| compound | space group | case | method | remark | result | lab value |
|---|---|---|---|---|---|---|
| Al2O6SnZn | R3, rhombohedral | neutral aluminum monovacancy (V_Al) (site 1 of 2), periodic cell with 40 atoms | DSH | doubtful | calculated largest gap near EF 2.717 eV | - |
| BaCoS2O8 | C2/m | neutral He interstitial, 36-atom cell | HSE06 | - | calculated largest gap near EF 4.874 eV; calculated E_LUMO − E_HOMO 4.874 eV; total spin moment per cell 9 μ_B; maximum spin magnetic moment on a single atom 2.714 μ_B | - |
| Bi3Sb3Se2Te7 | P3m1, trigonal | - | HSE06+D3(BJ) | doubtful: the k-mesh, or the interpolation on it, may be too coarse | calculated largest gap near EF 0.369 eV | - |
| Al2BrClS2 | Cm, monoclinic | - | HSE06+D3(BJ) | - | calculated largest gap near EF 4.465 eV; calculated E_LUMO − E_HOMO 4.465 eV | - |
| HgNO3I | Pnma | neutral Cu interstitial, 48-atom cell | rVV10 | - | calculated largest gap near EF 0.785 eV; calculated E_LUMO − E_HOMO 0.098 eV | - |
| copper(I) tetracyanoborate | P-43m, cubic | vanadium replacing copper, 1/4 substitution | HSE06 | doubtful: the run may have ended in a false, metastable or unconverged electronic or spin state | calculated largest gap near EF 1.600 eV | - |
| palmierite-type barium orthovanadate | - | yttrium replacing vanadium (Y_V), 1/4 substitution | HSE06 | - | calculated largest gap near EF 4.725 eV; calculated E_LUMO − E_HOMO 4.725 eV | undoped Ba3V2O8 (rhombohedral, R-3m): optical gap 4.0 eV (fundamental absorption boundary, optical absorption) |
| beryllium telluride | F-43m, cubic | - | HSE06 | - | calculated largest gap near EF 2.760 eV; calculated E_LUMO − E_HOMO 2.760 eV | band gap 2.8 eV (indirect) |
| cubic perovskite rubidium nickel fluoride | - | - | HSE06 | - | calculated largest gap near EF 6.137 eV; calculated E_LUMO − E_HOMO 6.137 eV; maximum spin magnetic moment on a single atom 1.794 μ_B | - |
| Ca6O8Sn | Fm-3m, cubic | sulfur replacing oxygen (S_O) (6-fold site), 1/16 substitution | sX-LDA | - | calculated largest gap near EF 3.939 eV; calculated E_LUMO − E_HOMO 3.939 eV | - |
| Bi2O9Si3 | P63/m, hexagonal | mercury replacing bismuth (Hg_Bi), 1/4 substitution | r2SCAN | - | calculated largest gap near EF 2.704 eV; calculated E_LUMO − E_HOMO 0.000 eV | - |
| GeSi5 | Pmm2, orthorhombic | boron replacing silicon (B_Si) (site 3 of 7), 2.5% B doping | GFN1-xTB (tight binding) | - | calculated largest gap near EF 0.222 eV; calculated E_LUMO − E_HOMO 0.000 eV | - |
| Cd3S4Se2Zn3 | P1, triclinic | - | HSE06 | - | calculated largest gap near EF 2.276 eV; calculated E_LUMO − E_HOMO 2.276 eV | - |
| Ag2MnF5 | C2/c | - | HSE06 | - | calculated largest gap near EF 3.808 eV; calculated E_LUMO − E_HOMO 3.808 eV; maximum spin magnetic moment on a single atom 3.465 μ_B | - |
| HfSe8SnZr2 | P-3m1, trigonal | lead replacing tin (Pb_Sn), 1/4 substitution | HSE06+D3(BJ) | - | calculated largest gap near EF 0.394 eV; calculated E_LUMO − E_HOMO 0.394 eV | - |
| wurtzite-derived MoN4Zn3 | - | indium replacing zinc (In_Zn) (site 2 of 2), 1/12 substitution | HSE06 | - | calculated largest gap near EF 3.206 eV; calculated E_LUMO − E_HOMO 0.000 eV | - |
| La2MoO5 | I4/m, tetragonal | iron replacing molybdenum (Fe_Mo), 1/4 substitution | HSE06 | - | calculated largest gap near EF 1.026 eV; calculated E_LUMO − E_HOMO 0.000 eV; total spin moment per cell 2 μ_B; maximum spin magnetic moment on a single atom 1.760 μ_B | - |
| MgCd2Zn4S7 | Cm | - | HSE06 | - | calculated largest gap near EF 2.916 eV; calculated E_LUMO − E_HOMO 2.916 eV | - |
| Cl2FrK | R-3m, rhombohedral | - | mTASK | - | calculated largest gap near EF 8.956 eV; calculated E_LUMO − E_HOMO 8.956 eV | - |
| K3NbO9Ta2 | Cmmm, orthorhombic | titanium replacing niobium (Ti_Nb), 1/4 substitution | HLE16 | - | calculated largest gap near EF 1.826 eV; calculated E_LUMO − E_HOMO 0.000 eV | - |
| Cd5HgTe6 | P1, triclinic | - | HSE06 | - | calculated largest gap near EF 1.213 eV; calculated E_LUMO − E_HOMO 1.213 eV | - |
| ClIRb | P-1, triclinic | calcium replacing rubidium (Ca_Rb), 1/10 substitution | DD-r²SCANH | doubtful | calculated largest gap near EF 3.067 eV | - |
| tin selenide | I4/m, tetragonal | - | HSE06 | - | calculated largest gap near EF 1.611 eV; calculated E_LUMO − E_HOMO 1.611 eV | SnSe (orthorhombic distorted rocksalt): band gap 0.9 eV |
| Al6As6GaP | R3m, rhombohedral | neutral phosphorus on the aluminum site (P_Al) (site 5 of 6), periodic cell with 42 atoms | GW (G0W0@PBE) | - | calculated largest gap near EF 0.766 eV; calculated E_LUMO − E_HOMO 0.449 eV | - |
| PtS5SeSn2 | - | neutral tin monovacancy (V_Sn) (next to 6 S) in a sheet, periodic cell with 27 atoms | HSE06 | - | calculated largest gap near EF 1.720 eV; calculated E_LUMO − E_HOMO 1.720 eV | - |
| Ba2Cu5LaS6 | C2/m, monoclinic | - | HSE06 | - | calculated largest gap near EF 1.690 eV; calculated E_LUMO − E_HOMO 1.690 eV | - |
| Cd2CsP2Rb | P-3m1, trigonal | - | GW (G0W0@r²SCAN) | - | calculated largest gap near EF 0.960 eV; calculated E_LUMO − E_HOMO 0.960 eV | - |
| stephanite (Ag5S4Sb) | - | - | HSE06 | - | calculated largest gap near EF 1.557 eV; calculated E_LUMO − E_HOMO 1.557 eV | band gap 1.62 eV (stephanite, powder, diffuse reflectance spectroscopy) |
| S2Se4Zr3 | - | neutral zirconium monovacancy (V_Zr) (next to 4 S and 2 Se) in a sheet, periodic cell with 27 atoms | HSE06 | - | calculated largest gap near EF 2.231 eV; calculated E_LUMO − E_HOMO 2.231 eV | - |
| PdPtS4 | P21/c, monoclinic | iodine replacing sulfur (I_S) (next to 2 Pd and 1 S), 6.25% I doping | HSE06 | - | calculated largest gap near EF 1.154 eV; calculated E_LUMO − E_HOMO 1.154 eV; total spin moment per cell 1 μ_B; maximum spin magnetic moment on a single atom 0.452 μ_B | - |
| BaF5La | C2/c, monoclinic | - | HSE06 | - | calculated largest gap near EF 9.269 eV; calculated E_LUMO − E_HOMO 9.269 eV | - |
| BaO7Te2Zn | Ama2, orthorhombic | iodine replacing tellurium (I_Te) (6-fold site), 1/8 substitution | HISS | - | calculated largest gap near EF 1.841 eV; calculated E_LUMO − E_HOMO 1.785 eV; total spin moment per cell 1 μ_B; maximum spin magnetic moment on a single atom 0.177 μ_B | - |